Computed values

KGaSe2 (#140); HISS; calculated min. direct gap: 3.793 eV; hole effective mass (harmonic mean over directions): 0.727 mₑ
Zr4CN3 (#164); GGA-PBEsol; heat of formation: -1.60 eV/atom
RuGa2 (Fddd); r²SCAN; heat of formation: -0.44 eV/atom; vs measured: formation enthalpy -123 kJ/mol (give or take 0.017, by direct synthesis calorimetry)
CdTe (cadmium(II) telluride) (#136); PET-MAD-S 1.6 (machine-learned potential); average volume per atom: 37.0 Å³/atom; vs measured: CdTe (F-43m): volume 34.01 Å³/atom (diffraction)
LaPd4Al3 (#166); r²SCAN; average volume per atom: 17.7 Å³/atom
MoAgGa2 (#123); GGA-PBEsol; heat of formation: -0.01 eV/atom
antiperovskite Ca3SnO (Pm-3m); B1WC; calculated band-gap energy: 0.58 eV
ScInW2O8 (#164); MACE-MPA-0 (machine-learned potential); minimum optical phonon frequency ω_min at the Γ point (imaginary modes negative): -44.57 cm-1
CuAgHgSnSe2Te2 (#5), biaxially strained by +0.8% in the (010) plane; GGA-PBEsol (remark: without LO-TO splitting); ω_max(Γ): 199 cm-1
BaNi2P2 (#139), biaxially strained by +2.4% in the (001) plane; HSE12; average volume per atom: 19.1 Å³/atom
HfZrTa2Si2 (#107); GGA-PBEsol; average volume per atom: 17.6 Å³/atom
Cs3RbI4 (#65); MS1; average electron effective mass: 0.38 mₑ
Pb4S3Se (#12); HSE; average volume per atom: 27.3 Å³/atom
Ti2MoAl2 (#12); HSE; DOS within ~0.2 eV of E_F: 0.465 states/eV per atom; G_VRH: 80.25 GPa; Young's modulus E in the Hill approximation: 202.2 GPa; Poisson's ratio (Hill): 0.260; polycrystalline longitudinal sound velocity: 6.929 km/s; aggregate shear-wave velocity V_S: 3.945 km/s
Li2BaSrSb2 (#115); GGA-PBEsol; minimum optical phonon frequency ω_min at the Γ point (imaginary modes negative): 15.21 cm-1; mean high-frequency relative permittivity: 7.231; polarization-averaged long-wavelength refractive index: 2.689
Fe7Al2 (#164), biaxially strained by +3.6% in the (0001) plane; EAM (force field); average volume per atom: 13.1 Å³/atom
Fr2TlIn3Cl6 (#38); r²SCAN; mean high-frequency relative permittivity: 3.543; polarization-averaged long-wavelength refractive index: 1.882
K3F2Br (#71), +1.5% [100] uniaxial strain; r2SCAN+rVV10; average volume per atom: 24.7 Å³/atom
RbMgSb (#129), external pressure of 1.5 GPa; DD-PBE0; calculated min. direct gap: 1.933 eV
ZnSn2 (#12); PET-OMat-S (machine-learned potential) (remark: doubtful: it relaxed to a cell whose proportions differ from the given one's by over 8%); average volume per atom: 24.6 Å³/atom
Fe8Co2SnSi (#139); r²SCAN; crystallographic density D_x: 8.050 g/cm³; average nearest-neighbor distance: 2.498 angstrom; cell length a: 4.223 angstrom; cell length c: 16.46 angstrom; average nearest-neighbor distance at the 14-coordinate Si site: 2.698 angstrom
Zr4Al (I4/m); MACE-MPA-0 (machine-learned potential); average volume per atom: 21.3 Å³/atom
SnSi3 (P3m1); GGA-PBEsol; minimum optical phonon frequency ω_min at the Γ point (imaginary modes negative): 65.36 cm-1; lattice thermal conductivity at 300 K, averaged over x, y and z: 42.71 W/mK; lattice thermal conductivity perpendicular to the c axis at 300 K: 50.26 W/mK; c-axis lattice thermal conductivity at 300 K: 27.61 W/mK; orientation-averaged phonon thermal conductivity at 300 K for isotopically pure material: 47.84 W/mK
Sc2AlSiGe (Imm2); HSE; minimum optical phonon frequency ω_min at the Γ point (imaginary modes negative): 128.1 cm-1
Cu2HgPbS4 (#121), external pressure of 2 GPa; SevenNet-0 (machine-learned potential) (remark: without LO-TO splitting); ω_max(Γ): 272 cm-1
InGa4P2Sb3 (#160), external pressure of 4 GPa; r²SCAN; average volume per atom: 25.0 Å³/atom
CaIn2PbCl6 (R3); PET-MAD-S 1.6 (machine-learned potential); c44: 7.17 GPa; Poisson's ratio (Hill): 0.384; polycrystalline longitudinal sound velocity: 2.649 km/s; aggregate shear-wave velocity V_S: 1.149 km/s; Debye temperature from elastic wave velocities: 121.6 K
HfMoGe (#62); GGA-PBEsol; DOS within ~0.4 eV of E_F: 0.461 states/eV per atom
low-pressure magnesium boronitride, biaxially strained by -2% in the (0001) plane; DFT-LDA; calculated band-gap energy: 1.63 eV
ZrHfCN (#119); r²SCAN; DOS within ~0.2 eV of E_F: 0.216 states/eV per atom
Pb2SSe (#115); GGA-PBEsol; minimum optical phonon frequency ω_min at the Γ point (imaginary modes negative): -27.84 cm-1
Sc3RuGa2Al3 (#189); PET-OMat-S (machine-learned potential) (remark: without LO-TO splitting); ω_max(Γ): 352 cm-1